DFT results

At the HSE06@PBE level, BiSeCl (Pnma) shows a theoretical energy gap of 2.2 eV.
At the DFT-PBEsol level, the (001) surface plane of lanthanum cadmium tin oxide La2CdSnO6 (#14) (6.0 Å thick film) shows a theoretical energy gap of 2.1 eV.
At the DFT-r2SCAN level, a thin film exposing the (010) face of magnesium zinc sulfide MgZn2S3 (≈12-Å-thick layer, film plane {110} in the underlying cubic frame, outermost S exchanged for Te) shows a theoretical energy gap of 1.7 eV.
According to DFT-r2SCAN, the Y-Ag-Hg-In compound Y4AgHg2In (#166) has a theoretical energy gap of 0.0 eV.
According to HSEsol, pyrite-type PdS2 (#205) has a theoretical energy gap of 0.0 eV. Measurements on PdS2 (Pbca) find a band gap of 0.7 eV.
According to DFT-HSE06, zinc-blende BP (F-43m) has a theoretical energy gap of 2.0 eV. Measurements on BP (F-43m) find a band gap of 2.0 eV (298 K).
According to DFT-PBEsol, CoPd2Ni (R3m) has a theoretical energy gap of 0.0 eV.
At the DFT-HSE06 level, a (10-10)-oriented 2H-SiC surface (#186) (13.3 Å thick hydrogen-passivated film) shows a theoretical energy gap of 3.6 eV. In experiments on bulk SiC (2H, P63mc), the band gap is 3.2 eV.
According to PBE0@PBE, the (11-20) surface of Cd2PI (P3m1) (4.3 Å film) has a theoretical energy gap of 3.7 eV.
At the DFT-PBE level, BaCaHfSnO6 (#82) shows a theoretical energy gap of 3.8 eV.
According to revPBE, a thin film exposing the (0001) face of Sb (thickness of about 7 Å, with substitution of the outermost Sb by As) has a theoretical energy gap of 0.0 eV.
At the rSCAN level, a two-dimensional (2D) nanosheet of zinc lead chloride ZnPbCl6 shows a theoretical energy gap of 2.1 eV.